Experiment gives ZrO2 (monoclinic, P21/c) a smallest direct gap of 5.3 eV (electron energy loss spectroscopy). Experiment gives ZrO2 (phase not stated) a band gap of 5.8 eV. ZrO2 [Pa-3] was studied in DFT-HSE06, where its calculated min. direct gap equals 5.61 eV and its calculated SOC-corrected band gap equals 4.89 eV.
FeCo3 [Fm-3m] was studied in DFT-r2SCAN, where its largest local moment equals 2.94 μB, its saturation magnetisation μ_0M_s equals 2.24 T, its absolute spin polarisation at the Fermi level equals 71 % and its energy of the lowest non-ferromagnetic order relative to the ferromagnetic state equals 289.7 meV per magnetic atom.